DFT results

According to PET-OMat-S (machine-learned potential), Mn2Pt3Ni3 in No. 99 has a heat of formation of -0.25 eV atom⁻¹.
According to GLLB-SC, SnGe3Se4 in Pm has an electron effective mass m* of 0.24 mₑ.
At the HSE06 level, In3Ga2P3As2 in No. 44 ((010)-plane biaxial strain: +1.5%) shows a calculated minimum direct band gap of 1.139 eV.
According to PBEsol, TiTaNbCo9 in No. 99 (remark: doubtful: it includes the strain energy of another functional's geometry) has a heat of formation of -0.24 eV atom⁻¹.
At the TPSS level, SnGe4S5 in No. 8 (remark: doubtful: it includes the strain energy of another functional's geometry) shows a heat of formation of -0.28 eV atom⁻¹.
According to r2SCAN, Na3Li2Cl5 in C2/m has an electron effective mass m* of 0.43 mₑ.
Measurements on SiO2 (amorphous) find an electron mass of 0.5 m_e (film, tunnelling effective mass, thermally grown thin oxide, Fowler-Nordheim tunnelling). At the WC level, SiO2 in P6222 (+1.2% biaxial strain in the (10-10) plane) (remark: doubtful: the result may have an error that comes from the set-up or the analysis) shows an electron effective mass m* of 1.35 mₑ.
According to PBE+D3(BJ), α-platinum dioxide in No. 164 ((0001)-plane biaxial strain: +2.4%) has a lowest zone-centre optic mode frequency (negative when imaginary) of 478.8 cm⁻¹ and an average electronic part of the relative permittivity of 9.577.
According to LDA, tin carbide in No. 44 has a calculated band-gap energy of 0.00 eV.
According to PBE, a sheet of GeCrTe3 (+4% biaxial strain in its plane) has an average nearest-neighbour interatomic distance of 2.648 Å, a thickness between the outermost atoms of 3.306 Å, a shortest Cr nearest-neighbour distance of 2.813 Å and a d_max from Cr to its first coordination shell of 2.813 Å.
At the r2SCAN level, TaNb2CN2 in No. 44 ((001)-plane biaxial strain: -3%) shows a cell parameter a of 3.025 Å, a lattice constant b of 4.256 Å, a unit cell dimension c of 9.903 Å, a density ρ of 10.60 g/cm³, an average nearest-neighbour interatomic distance of 2.126 Å and a shortest C nearest-neighbour distance of 2.103 Å.
According to PBE, NiCuIn in P3m1 has a D(E) averaged from about 0.2 eV below to about 0.2 eV above EF of 0.503 states/eV per atom and an average vF of 5.826 10⁵ m/s.
At the GLLB-SC level, PbSiS4 in No. 82 shows a hole effective mass (harmonic mean over directions) of 0.724 mₑ.
According to PBE, zinc-blende AlP in F-43m (+2.4% biaxial strain in the (110) plane) has an average volume per atom of 21.7 A^3/atom.
According to PBEsol, Mg3Cd5 in No. 156 (uniaxially strained by +3% along [1-100]) has an average volume per atom of 21.3 A^3/atom.
According to PBE, MgZn3O4 in Pm (at 6 GPa) has a d_max from O to its first coordination shell of 1.993 Å and a volumetric strain of -4.253 %.
According to LDA, TiV2Si6 in No. 21 has a lowest zone-centre optic mode frequency (negative when imaginary) of 141.4 cm⁻¹.
At the PET-OMat-S (machine-learned potential) level, a freestanding sheet of Bi3SbTe6 (ε_biax = +2% in plane) shows an energy relative to the unstrained structure of 5.075 meV/atom and a mean in-plane 2D stress (positive = tensile) of 1.172 N/m.
At the r2SCAN level, PdAu6AgIn2 in No. 156 (remark: doubtful) shows a D(E) averaged from about 0.2 eV below to about 0.2 eV above EF of 0.324 states/eV per atom.
At the PBEsol level, LiScAs2O7 in No. 5 (uniaxially strained by +1.2% along [100]) shows a d_max from Li to its first coordination shell of 2.172 Å and a mean strain normal to the load axis of -0.294 %.
According to PBEsol, SnTeSe in No. 8 has an average volume per atom of 28.9 A^3/atom.
At the SevenNet-0 (machine-learned potential) level, SrPbHf2O6 in No. 123 shows a G_Hill of 87.37 GPa, a Young's modulus E in the Hill approximation of 223.2 GPa, an elastic stiffness c11 of 323.8 GPa, an elastic stiffness c12 of 89.49 GPa, an elastic stiffness c13 of 88.98 GPa and an elastic stiffness c33 of 322.8 GPa.
At the PBEsol level, LaRh3 in No. 166 (at 6 GPa) shows a D(E) averaged from about 0.4 eV below to about 0.4 eV above EF of 0.912 states/eV per atom.
According to PBEsol, In3Ga2AlP6 in No. 5 has an average volume per atom of 22.7 A^3/atom.
At the MACE-MPA-0 (machine-learned potential) level, indium nitride (-3.6% equibiaxial strain in (11-20), other strain components zero) shows a lowest zone-centre optic mode frequency (negative when imaginary) of 84.54 cm⁻¹.
At the PBEsol level, BeCu2 in Fd-3m shows an average volume per atom of 11.7 A^3/atom.
In the lab, unstrained Ta2O5 (Pmmm) shows a volume of 12.73 Å³/atom (diffraction). According to PBE, tantala in No. 65 ((001)-plane biaxial strain: +2.25%) has an average volume per atom of 14.8 A^3/atom.
According to PBE+D3(BJ), Sc4Se3Te3 in No. 10 has a density ρ of 5.145 g/cm³, an average nearest-neighbour interatomic distance of 2.709 Å, a cell parameter a of 6.791 Å, a lattice constant b of 3.930 Å, a unit cell dimension c of 9.851 Å and a ∠(a, c) of the conventional cell of 101.1 deg.
When unstrained Ni2Si (Pnma) is measured, the Young's modulus is 160.88 GPa. At the MACE-MPA-0 (machine-learned potential) level, dinickel silicide in No. 225 (lattice parameters set to Pd2Si values) shows a G_Hill of 32.49 GPa, a Young's modulus E in the Hill approximation of 79.86 GPa, an elastic stiffness c11 of 83.32 GPa, an elastic stiffness c12 of 32.01 GPa and an elastic stiffness c44 of 38.05 GPa.
According to PBEsol, Au2CuInSn4 in No. 10 (uniaxially strained by +1.5% along [100]) has a D(E) averaged from about 0.2 eV below to about 0.2 eV above EF of 0.419 states/eV per atom, an energy relative to the unstrained structure of 1.014 meV/atom and a uniaxial stress σ (positive in tension) of 0.945 GPa.
Measurements on unstrained TiS2 (C2/m) find a volume of 39.12 Å³/atom (diffraction). According to rVV10, titanium disulfide in No. 194 (uniaxially strained by -0.5% along [0001]) has an average volume per atom of 19.6 A^3/atom.
According to LAK, CoCu in No. 166 has a net magnetization of 0.91 μB per atom.